Computed values

Calculations on WVSe$_2$Te$_2$ [P$\bar{6}$m2] with PBE yield a magnetic moment per atom of 0.14 Bohr magnetons per atom.

With r2SCAN, we obtain for Na3Mn2SbO6 [C2/m] a magnetic moment per atom of 0.00 Bohr magnetons per atom.

With r2SCAN, we obtain for Mn$_2$Co$_2$V$_2$O$_9$ [P$\bar{3}$c1] a magnetic moment per atom of 1.07 Bohr magnetons per atom.

Calculations on SrAgMnAs$_2$ [I$\bar{4}$m2] (using the SrCuMnAs$_2$ cell parameters) with r2SCAN yield a magnetic moment per atom of 0.81 Bohr magnetons per atom.

With r2SCAN, we obtain for RbFeSe$_2$O$_8$ [P321] a magnetic moment per atom of 0.42 Bohr magnetons per atom.

With PBE, we obtain for CrCuAl$_{24}$ [C2/m] a magnetic moment per atom of 0.00 Bohr magnetons per atom.

Calculations on EuSnNAs [P3m1] with PW91 yield a magnetic moment per atom of 1.82 Bohr magnetons per atom.

Calculations on SrVF$_5$ [C2/c] with r2SCAN yield a magnetic moment per atom of 0.00 Bohr magnetons per atom.

Calculations on CoPt2Ni [Cm] with r2SCAN yield a magnetic moment per atom of 0.88 Bohr magnetons per atom.

With revPBE, we obtain for SrCaRh$_3$O$_8$ [R3m] a magnetic moment per atom of 0.06 Bohr magnetons per atom.

With PBEsol, we obtain for MnNi$_3$ [P$\bar{6}$m2] a magnetic moment per atom of 0.40 Bohr magnetons per atom. When MnNi3 (Cu3Au type, Pm-3m) is measured, the saturation moment per atom is 1.1 μB (0 K, ordered state).

Calculations on Co$_2$AgCu$_2$ [R$\bar{3}$m] (biaxial ε$_∥$ = +2.4%, (0001) plane) with PW91 yield a magnetic moment per atom of 0.68 Bohr magnetons per atom.

Calculations on Mn$_3$Co$_6$Ga$_2$Si [P$\bar{3}$m1] with PBEsol yield a magnetic moment per atom of 1.09 Bohr magnetons per atom.

With RPBE, we obtain for Mn$_3$SnN [R$\bar{3}$m] a magnetic moment per atom of 0.00 Bohr magnetons per atom. In the lab, Mn3SnN (perovskite, Pm-3m) shows a saturation moment per atom of 0.396 μB (ferromagnetic, per Mn atom).

With PBE, we obtain for PdFe [Pm$\bar{3}$m] (remark: not the ground state) a magnetic moment per atom of 1.72 Bohr magnetons per atom. Experimentally, Fe0.5Pd0.5 (alloy, Fm-3m) has a saturation moment per atom of 1.586 μB.

With PBE, we obtain for NiPt$_6$Si [P4/mmm] a magnetic moment per atom of 0.00 Bohr magnetons per atom.

Calculations on Ti<sub>2</sub>I<sub>3</sub>Br<sub>3</sub> [Pm] (at the lattice parameters of Zr<sub>2</sub>I<sub>3</sub>Br<sub>3</sub>) with LDA yield a magnetic moment per atom of 0.07 Bohr magnetons per atom.

With PBEsol, we obtain for WVO$_4$ [Cmmm] (-1% strain applied along the [100] axis) a magnetic moment per atom of 0.00 Bohr magnetons per atom.

With r2SCAN, we obtain for MnFeNi$_2$ [P4/mmm] (biaxial ε$_∥$ = -1%, (001) plane) a magnetic moment per atom of 0.00 Bohr magnetons per atom.

With LDA, we obtain for Co$_2$ZrSnH$_6$ [Amm2] (magnetic ordering: ferromagnetic) a magnetic moment per atom of 0.00 Bohr magnetons per atom.

With PBE, we obtain for CoCuIn2 [P4/mmm] (remark: not the ground state) a magnetic moment per atom of 0.16 Bohr magnetons per atom.

With PBEsol, we obtain for EuGeN2 [P3m1] (-2% biaxial strain in the (0001) plane) a magnetic moment per atom of 1.68 Bohr magnetons per atom.

With PBE, we obtain for Fe4VC2P [I4/mcm] a magnetic moment per atom of 0.49 Bohr magnetons per atom.

Calculations on GdCu2Sn2 [P4/nmm] with PBE+U yield a magnetic moment per atom of 0.00 Bohr magnetons per atom.